InAl₂As₃ (space group Cc, no. 9), Pb_{In} center, 1 in 8 by mBJ → calculated widest gap near the Fermi level 1.139 eV, calculated gap between filled and empty levels 0.000 eV
MgNb2O6 (space group P21/c), neutral O vacancy (site 3 of 3), 36-atom cell by r2SCAN meta-GGA → calculated widest gap near the Fermi level 3.127 eV, calculated gap between filled and empty levels 0.000 eV [measured: undoped MgNb2O6 (Pbcn): optical gap = 4.2 eV (single crystal, 15 K, optical absorption edge)]
Li₂YScSe₄ (space group P2/m, no. 10) by r2SCAN+D3(BJ) → calculated widest gap near the Fermi level 1.613 eV, calculated gap between filled and empty levels 1.613 eV
zinc-blende Si₀.₅Ge₀.₅, Ru_{Si} center, 1 in 16 by HSE06 hybrid DFT → calculated widest gap near the Fermi level 1.172 eV, calculated gap between filled and empty levels 1.172 eV [measured: Si0.5Ge0.5 (alloy, amorphous): optical gap = 1.45 eV (film, hydrogenated a-Si,Ge:H, about 50 at.% Ge, glow discharge, Tauc plot)]
wakefieldite (yttrium orthovanadate), Br_{O} center, 1 in 24 by HSE06 hybrid DFT (remark: doubtful) → calculated widest gap near the Fermi level 2.470 eV [measured: undoped YVO4 (I41/amd): band gap = 3.78 eV (optical absorption)]
Ba₂LaRuO₆ (space group R3̄, no. 148) by LC-ωPBE (remark: not the ground state) → calculated widest gap near the Fermi level 7.860 eV, calculated gap between filled and empty levels 7.860 eV, largest spin moment on one atom 2.000 μB [measured: Ba2LaRuO6 (P-1): ordered moment = 1.96 μB (powder, for Ru, neutron diffraction)]
Sr₃PbTe₄ (space group Pmmm, no. 47), neutral Hᵢ center, 32-atom cell by r2SCAN+rVV10 → calculated widest gap near the Fermi level 0.897 eV, calculated gap between filled and empty levels 0.897 eV
NaYO₂ (sodium yttrium oxide) (space group C2/c, no. 15) by DD-RSH-CAM → calculated widest gap near the Fermi level 7.707 eV, calculated gap between filled and empty levels 7.707 eV
Mn₂RuC₆N₆ (space group P3̄1m, no. 162), neutral Hᵢ center, 30-atom cell by r2SCAN meta-GGA → calculated widest gap near the Fermi level 1.363 eV, calculated gap between filled and empty levels 1.363 eV
Mg₃Zn₄O₇ (space group R3, no. 146), neutral V_{O} center (site 3 of 3), 28-atom cell by mTASK → calculated widest gap near the Fermi level 3.460 eV, calculated gap between filled and empty levels 3.460 eV
AuPO4 (space group C2/c), Ge substituting for Au, 1 in 6 by HISS → calculated widest gap near the Fermi level 2.816 eV, calculated gap between filled and empty levels 2.816 eV, net spin moment of the cell 1 μB, largest spin moment on one atom 0.661 μB
ordered In₀.₂Al₀.₈As₀.₄Sb₀.₆ (space group Cm, no. 8), neutral Sb_{As} center (site 2 of 2), 30-atom cell by HSE06 hybrid DFT → calculated widest gap near the Fermi level 1.540 eV, calculated gap between filled and empty levels 1.540 eV
ZrSnS2Te2 (space group Cm), neutral Sn-on-Te antisite (site 1 of 3), 24-atom cell by HSE06 hybrid DFT → calculated widest gap near the Fermi level 0.741 eV, calculated gap between filled and empty levels 0.741 eV
Cs₂AuMnBr₆ (space group I4/mmm, no. 139) by PBE0 (remark: doubtful) → calculated widest gap near the Fermi level 1.379 eV
In2Ga3Al3Sb8 (space group P1), neutral In vacancy (site 1 of 2), 32-atom cell by HSE06 hybrid DFT → calculated widest gap near the Fermi level 0.441 eV, calculated gap between filled and empty levels 0.000 eV
ramsdellite titanium dioxide (space group Pnma, no. 62), P_{O} center (site 1 of 2), 1 in 16 by DFT-LDA (remark: doubtful: the moment doesn't fit the electron count, so bands are partly filled on this k-mesh) → calculated widest gap near the Fermi level 0.298 eV, calculated gap between filled and empty levels 0.000 eV [measured: undoped TiO2 (anatase, I41/amd): band gap = 3.21 eV (indirect)]
CaY2O4 (space group Fd-3m), V substituting for Y, 1 in 16 by HSE06+SOC (remark: doubtful) → calculated widest gap near the Fermi level 3.362 eV
SrSeO₃ (strontium selenite) (space group Pnma, no. 62) by DFT-LDA → calculated widest gap near the Fermi level 3.936 eV, calculated gap between filled and empty levels 3.936 eV
stannite Cu₂CdGeTe₄, Pb_{Cu} center, 1 in 8 by TM → calculated widest gap near the Fermi level 0.320 eV, calculated gap between filled and empty levels 0.000 eV
ordered Ga₀.₅Al₁.₅BAs₃ (space group P3m1, no. 156), C_{As} center (site 6 of 6), 1 in 18 by r2SCAN meta-GGA → calculated widest gap near the Fermi level 0.649 eV, calculated gap between filled and empty levels 0.000 eV
Ba₂LaCu₅S₆ (space group C2/m, no. 12), neutral V_{Cu} center (next to 1 Cu and 4 S), 42-atom cell by r2SCAN meta-GGA (remark: doubtful: a label or description may not fit the structure that was computed) → calculated widest gap near the Fermi level 1.039 eV
ordered GeS₀.₁₂₅Se₀.₃₇₅Te₀.₅ (space group Pm, no. 6), neutral S_{Ge} center (site 4 of 8), 32-atom cell by DD-r2SCANH+SOC → calculated widest gap near the Fermi level 0.333 eV, calculated gap between filled and empty levels 0.333 eV
AcHO2 (space group P21), Sc substituting for Ac, 1 in 8 by optB86b-vdW → calculated widest gap near the Fermi level 3.478 eV, calculated gap between filled and empty levels 3.478 eV
diindium pentatelluride(I) by BEEF-vdW → calculated widest gap near the Fermi level 0.918 eV, calculated gap between filled and empty levels 0.918 eV
Cd₃STe₂ (space group P3m1, no. 156) by HSE06 hybrid DFT → calculated widest gap near the Fermi level 0.990 eV, calculated gap between filled and empty levels 0.990 eV
Cu₂ZnSiSe₂Te₂ (space group C2, no. 5) by DFT-LDA → calculated widest gap near the Fermi level 0.280 eV, calculated gap between filled and empty levels 0.280 eV
Ga₂S₂Te (space group I4₁md, no. 109), I_{Te} center, 1 in 6 by DFT-LDA → calculated widest gap near the Fermi level 1.451 eV, calculated gap between filled and empty levels 0.000 eV
K₃Ta₂NbO₉ (space group Cmmm, no. 65), W_{Nb} center, 1 in 4 by DFT (PBEsol) → calculated widest gap near the Fermi level 1.889 eV, calculated gap between filled and empty levels 0.000 eV
scheelite-type barium tungstate (space group I4₁/a, no. 88), Bi_{W} center, 1 in 4 by DD-RSH-CAM → calculated widest gap near the Fermi level 2.696 eV, calculated gap between filled and empty levels 1.198 eV, net spin moment of the cell 1 μB, largest spin moment on one atom 0.498 μB
Rb₂PtC₄N₄ (space group Imma, no. 74), As_{N} center (2-fold site), 1 in 16 by B1WC → calculated widest gap near the Fermi level 3.355 eV, calculated gap between filled and empty levels 3.355 eV
MgVO₃ (space group Cmcm, no. 63), Ru_{V} center, 1 in 6 by DFT (PBEsol) (remark: doubtful) → calculated widest gap near the Fermi level 0.509 eV
chalcopyrite magnesium silicon phosphide, Ir_{Si} center, 1 in 10 by DD-RSH-CAM (remark: doubtful: the moment doesn't fit the electron count, so bands are partly filled on this k-mesh) → calculated widest gap near the Fermi level 0.790 eV, calculated gap between filled and empty levels 0.000 eV, net spin moment of the cell 0.500 μB, largest spin moment on one atom 0.204 μB [measured: undoped MgSiP2 (chalcopyrite, I-42d): band gap = 2.34 eV (UV-vis-NIR transmittance)]